Computed values

r2SCAN gives SrGeSO6 (P312) (remark: without LO-TO splitting) an ω_max(Γ) of 804 cm^-1.

PET-OMat-S (machine-learned potential) gives Sc2ZrAuCu2Al3 (Amm2, no. 38) (remark: without LO-TO splitting) an ω_max(Γ) of 320 cm^-1.

PBEsol gives SrTeF6 (Fm-3m, no. 225) (remark: without LO-TO splitting) an ω_max(Γ) of 559 cm^-1.

PBEsol predicts that Hf4Ga2CN (P-3m1) (remark: without LO-TO splitting) has an ω_max(Γ) of 619 cm^-1.

r2SCAN predicts that MnCo2Pd (P4mm, no. 99) (3 GPa) (remark: without LO-TO splitting) has an ω_max(Γ) of 271 cm^-1.

HSE06 predicts that IrCoNi2Si2 (P4mm, no. 99) (remark: without LO-TO splitting) has an ω_max(Γ) of 475 cm^-1.

r2SCAN predicts that hexagonal cadmium telluride (sheared by +4.5% between the [11-20] and [1-100] axes) (remark: without LO-TO splitting) has an ω_max(Γ) of 143 cm^-1. Experimentally, unstrained CdTe (F-43m) has a highest zone-centre phonon of 141 cm⁻¹ (Raman scattering).

rVV10 gives Ga4Al4TeSe7 (P3m1, no. 156) (-2% uniaxial deformation along [11-20]) (remark: without LO-TO splitting) an ω_max(Γ) of 437 cm^-1.

PBEsol predicts that MoAl2 (Cmmm, no. 65) (remark: without LO-TO splitting) has an ω_max(Γ) of 412 cm^-1.

r2SCAN predicts that CrFeCoPb (F-43m) (remark: doubtful: the cells may be in different spin or electronic states, so their differences needn't come from the stated change; without LO-TO splitting) has an ω_max(Γ) of 220 cm^-1.

HSE06 predicts that BaAg2InSn (I-4m2, no. 119) (remark: without LO-TO splitting) has an ω_max(Γ) of 127 cm^-1.

PBEsol predicts that T′-La2PdO4 (in the unit cell of La2CuO4) (remark: without LO-TO splitting) has an ω_max(Γ) of 645 cm^-1.